Calculated properties

With B3LYP, we obtain for NaBH4 (space group P42/nmc) a shear modulus (isotropic average) of 8.56 GPa, an aggregate Young's modulus of 22.2 GPa and an orientation-averaged Poisson's ratio of 0.298. Calculations on lanthanum hexaboride (space group Pm-3m) with optB86b-vdW yield a shear modulus (isotropic average) of 131 GPa, an aggregate Young's modulus of 314 GPa, an orientation-averaged Poisson's ratio of 0.203, an elastic stiffness coefficient c11 of 475 GPa, an elastic stiffness coefficient c12 of 27.5 GPa and an elastic stiffness coefficient c13 of 27.5 GPa. As measured, it has a Young's modulus of 478.56 GPa (293 K), a Poisson's ratio of 0.2, a C11 of 474 GPa (single crystal, 200 K, ultrasonic) and a C12 of 18 GPa (single crystal, 200 K, ultrasonic). With rVV10, we obtain for B31 nickel monosilicide a shear modulus (isotropic average) of 78.1 GPa, an aggregate Young's modulus of 201 GPa, an orientation-averaged Poisson's ratio of 0.287, an elastic stiffness coefficient c11 of 258 GPa, an elastic stiffness coefficient c12 of 149 GPa and an elastic stiffness coefficient c13 of 90.1 GPa. As measured, NiSi (Pnma) has a Young's modulus of 132 GPa (average in polycrystalline thin film). Calculations on Ca4GdO(BO3)3 (space group Cm) with PBE0 yield a shear modulus (isotropic average) of 45.3 GPa, an aggregate Young's modulus of 119 GPa, an orientation-averaged Poisson's ratio of 0.310, an elastic stiffness coefficient c11 of 172 GPa, an elastic stiffness coefficient c12 of 65.8 GPa and an elastic stiffness coefficient c13 of 79.9 GPa. Calculations on calcite-type cadmium(II) carbonate with RPBE yield a shear modulus (isotropic average) of 28.0 GPa, an aggregate Young's modulus of 74.7 GPa, an orientation-averaged Poisson's ratio of 0.336, an elastic stiffness coefficient c11 of 139 GPa, an elastic stiffness coefficient c12 of 70.6 GPa and an elastic stiffness coefficient c13 of 52.3 GPa. With vdW-DF2, we obtain for B2 caesium iodide a shear modulus (isotropic average) of 6.95 GPa, an aggregate Young's modulus of 17.6 GPa, an orientation-averaged Poisson's ratio of 0.265, an elastic stiffness coefficient c11 of 23.9 GPa, an elastic stiffness coefficient c12 of 6.8 GPa and an elastic stiffness coefficient c13 of 6.8 GPa. Experiment gives CsI (Pm-3m) a shear modulus of 7.4 GPa (298 K, Hill average of single-crystal elastic constants, ultrasonic), a Young's modulus of 18 GPa (cubic, polycrystal, 293 K), a Poisson's ratio of 0.256 (CsCl type, 300 K, Hill average of measured single-crystal constants, ultrasonic pulse), a C11 of 24.46 GPa (CsCl type, single crystal, 298 K, adiabatic) and a C12 of 6.61 GPa (CsCl type, single crystal, 298 K). Calculations on rock-salt columbium carbide (space group Fm-3m) with BLYP yield a shear modulus (isotropic average) of 186 GPa, an aggregate Young's modulus of 455 GPa, an orientation-averaged Poisson's ratio of 0.223, an elastic stiffness coefficient c11 of 578 GPa, an elastic stiffness coefficient c12 of 122 GPa and an elastic stiffness coefficient c13 of 122 GPa. In experiments on NbC (Fm-3m), the shear modulus is 200 GPa (cubic, 293 K), the Young's modulus is 580 GPa, the Poisson's ratio is 0.22 (cubic, 293 K), the C11 is 620 GPa (rock salt, single crystal) and the C12 is 200 GPa (rock salt, single crystal). With r²SCANh, we obtain for uvarovite (Ca3Cr2O12Si3) a shear modulus (isotropic average) of 98.7 GPa, an aggregate Young's modulus of 247 GPa, an orientation-averaged Poisson's ratio of 0.251, an elastic stiffness coefficient c11 of 320 GPa, an elastic stiffness coefficient c12 of 88.6 GPa and an elastic stiffness coefficient c13 of 88.6 GPa. In the lab, it shows a shear modulus of 92 GPa (uvarovite garnet), a C11 of 304 GPa (uvarovite, garnet, single crystal, 298 K) and a C12 of 91 GPa (uvarovite, garnet, single crystal, 298 K). With revTPSS, we obtain for HgTe (space group F-43m) a shear modulus (isotropic average) of 13.1 GPa, an aggregate Young's modulus of 35.1 GPa, an orientation-averaged Poisson's ratio of 0.344, an elastic stiffness coefficient c11 of 47.2 GPa, an elastic stiffness coefficient c12 of 32.6 GPa and an elastic stiffness coefficient c13 of 32.6 GPa. In experiments on it, the shear modulus is 14.7 GPa, the Young's modulus is 39.4 GPa (290 K, Hill average from single-crystal stiffnesses), the Poisson's ratio is 0.344 (isotropic average of measured elastic constants), the C11 is 54.8 GPa (zincblende, 290 K) and the C12 is 36.6 GPa (zinc blende, 300 K). Calculations on Be3Mn4O12SSi3 (space group P-43n) with HSEsol yield a shear modulus (isotropic average) of 48.1 GPa, an aggregate Young's modulus of 128 GPa, an orientation-averaged Poisson's ratio of 0.332, an elastic stiffness coefficient c11 of 178 GPa, an elastic stiffness coefficient c12 of 102 GPa and an elastic stiffness coefficient c13 of 102 GPa. With RPBE, we obtain for rock-salt EuS (space group Fm-3m) a shear modulus (isotropic average) of 35.2 GPa, an aggregate Young's modulus of 83.8 GPa, an orientation-averaged Poisson's ratio of 0.191, an elastic stiffness coefficient c11 of 112 GPa, an elastic stiffness coefficient c12 of 11.6 GPa and an elastic stiffness coefficient c13 of 11.6 GPa. Experimentally, it has a C11 of 130 GPa (ultrasonic velocity) and a C12 of 11 GPa (ultrasonic velocity). Calculations on inverse spinel magnesium thioindate (space group Imma) with LDA yield a shear modulus (isotropic average) of 27.6 GPa, an aggregate Young's modulus of 74.1 GPa and an orientation-averaged Poisson's ratio of 0.340.